Calculated properties

Compound	Space group	Case	Theory	Remark	Volume [Å³/atom]	expt.
ordered Cd0.25Zn0.75S0.5Te0.5	Cmm2	ordered variant in Cmm2	GGA-PBEsol	-	25	-
ordered Sn0.5Si0.5O2	I4_1md	[001] axis strained uniaxially by -0.5%	rigid-ion Morse (force field)	-	10	-
Ruddlesden-Popper distrontium titanate	-	-	GGA-PBE	-	14	volume 13.58 Å³/atom (diffraction)
Co6PtNi	P-6m2	+1% uniaxial strain along [11-20]	PET-OMat-S (machine-learned potential)	-	12	-
ZnSiO3 (zinc metasilicate)	C2/m	at 6 GPa	GGA-PBE	-	10	ZnSiO3 (C2/c) at ambient pressure: volume 11.05 Å³/atom (diffraction)
SrPbTi2O6	I4mm	-	GGA-PBE	-	13	-
MnTa	Pmmn	-	CHGNet 0.3.0 (machine-learned potential)	not the ground state; doubtful: it relaxed to a cell whose proportions differ from the given one's by over 8%	15	-
NaAg3Li4S4	P-43m	(001)-plane biaxial strain: -1%	LDA	-	17	-